{"compound": "AgBC4P4", "space_group": "#215", "method": "PBEsol", "volume [Å³ per atom]": 26.7}
{"compound": "La2Sb", "space_group": "#129", "method": "r²SCAN", "volume [Å³ per atom]": 33.5, "measured": "La2Sb (I4/mmm): volume = 32.32 Å³/atom (diffraction)"}